Q: What does DFT (PBEsol) give for ordered Hf0.25Zr0.5Ti0.25O2 [C222, orthorhombic] (uniaxial strain ε = +0.8% along [001])?
A: The mean atomic volume is 13 Å³ per atom.

Task: estimate the PBE+D3(BJ) result for ordered WS0.25Se1.75 [Pm, monoclinic] ([010]–[001] shear strain: +1.2%).
Answer: directionally averaged hole effective mass (harmonic mean) 0.809 m₀, energy relative to the unstrained structure 0.200 meV/atom and shear stress component 0.278 GPa

Q: What does PBE+D3(BJ) give for Hf3SnS8 [P-3m1] (+2% biaxial strain in the (0001) plane)?
A: The directionally averaged hole effective mass (harmonic mean) is 0.687 m₀, the energy relative to the unstrained structure is 8.425 meV/atom and the mean biaxial stress (tension positive) is 3.089 GPa.

Task: estimate the DFT (PBEsol) result for O3-CoNaO2 [R-3m, rhombohedral] (remark: doubtful).
Answer: electron effective mass 1.08 m₀

Q: What does r2SCAN meta-GGA give for ordered Ga0.5Al0.5Sb [Cm, monoclinic] (uniaxial strain ε = -1.5% along [010])?
A: The computed Eg^dir is 0.922 eV.

Q: What does PET-OMAD-S (machine-learned potential) give for Cu2NI [C2]?
A: The frequency of the lowest Γ-point optical mode (negative values denote imaginary frequencies) is 29.72 cm-1.

Task: estimate the DFT (PBE) result for ZnNa2 [I4/mcm, tetragonal].
Answer: second-order elastic constant C33 23.87 GPa and second-order elastic constant C44 8.74 GPa

Q: What does EAM (force field) give for Al2NiCo [P3m1, trigonal] (remark: doubtful: it relaxed to a cell whose proportions differ from the given one's by over 8%)?
A: The second-order elastic constant C44 is 38.79 GPa.

Q: What does revTPSS give for SbFeO3 [R3m]?
A: The mean atomic volume is 13 Å³ per atom.

Measurements on SrSe (Fm-3m) find an electronic permittivity of 4.8 (rock-salt) and a refractive index of 2.22 (at 589 nm).
Task: estimate the PBE+D3 result for NaCl-type SrSe.
Answer: ⟨ε∞⟩ 5.231, mean long-wavelength refractive index 2.287 and birefringence (ne − no) 0.000

Q: What does GLLB-SC give for Pb2O3 [Cmcm, orthorhombic]?
A: The computed Eg^dir is 1.907 eV.

In the lab, unstrained Ta2O5 (orthorhombic) shows a band gap of 4.1 eV.
Q: What does DFT (PBE) give for Ta2O5 [Cmmm, orthorhombic] (uniaxial strain ε = +2% along [010])?
A: The computed band gap Eg is 2.3 eV.

Experiment gives SrGeO3 (cubic perovskite, Pm-3m) at ambient pressure a band gap of 2.7 eV.
Q: What does DFT-LDA give for SrGeO3 [R32, rhombohedral] (under an applied pressure of 20 GPa)?
A: The computed band gap Eg is 1.8 eV.

Task: estimate the PET-OMat-S+D3(BJ) (machine-learned potential) result for Se [P3121, trigonal] (biaxial ε∥ = +2.4%, (0001) plane).
Answer: frequency of the lowest Γ-point optical mode (negative values denote imaginary frequencies) 110.3 cm-1

Q: What does DFT-LDA give for Pd3CoGeSi3 [Pm, monoclinic]?
A: The electronic density of states near the Fermi level (within about 0.2 eV) is 0.279 states/eV per atom.

Task: estimate the DFT (PBEsol) result for AlIn2P3 [Imm2, orthorhombic].
Answer: mean atomic volume 24 Å³ per atom

Q: What does PBE+SOC give for Pd6GeSi2 [P-6] (+2% uniaxial strain along [0001]) (remark: doubtful: the k-mesh, or the interpolation on it, may be too coarse)?
A: The electronic density of states near the Fermi level (within about 0.2 eV) is 0.219 states/eV per atom.

Q: What does DFT (PBEsol) give for MoTiN2 [P-6m2, hexagonal] (lattice fixed to that of HfMoN2)?
A: The avg. NN distance rNN is 2.084 Å and the mean distance between the titanium site and the 5 closest atoms is 2.127 Å.

Experiment gives IrNb (P4/mmm) a volume of 15.65 Å³/atom (diffraction).
Task: estimate the PET-MAD-S 1.6 (machine-learned potential) result for IrNb [P4/mmm, tetragonal].
Answer: mean atomic volume 16 Å³ per atom

Q: What does SCAN give for a sheet of Mn2AsPS6 (+6% biaxial strain in its plane) (remark: doubtful)?
A: The electron affinity χ is 6.0 eV.

Q: What does DFT-LDA give for ordered Hf0.5Ti0.5VO4 [Imm2, orthorhombic]?
A: The ΔHf is -3.1 eV atom⁻¹.

Q: What does SevenNet-l3i5 (machine-learned potential) give for SnTlF3 [Pm-3m, cubic] (under an applied pressure of 3 GPa)?
A: The mean atomic volume is 20 Å³ per atom.

Q: What does r2SCAN meta-GGA give for In2YN3 [C2/c, monoclinic] (biaxial ε∥ = -1.5%, (001) plane)?
A: The cell length a is 5.659 Å, the lattice parameter b is 9.978 Å, the cell parameter along the c axis is 5.841 Å, the ρ_calc is 7.639 g/cm^3, the avg. NN distance rNN is 2.307 Å and the shortest bond length from Y to its first coordination sphere is 2.351 Å.

Task: estimate the PET-MAD-S 1.6 (machine-learned potential) result for TaNbC2 [Imma].
Answer: transverse elastic wave velocity in the polycrystal 3.467 km/s and Debye temperature derived from elastic moduli 512.7 K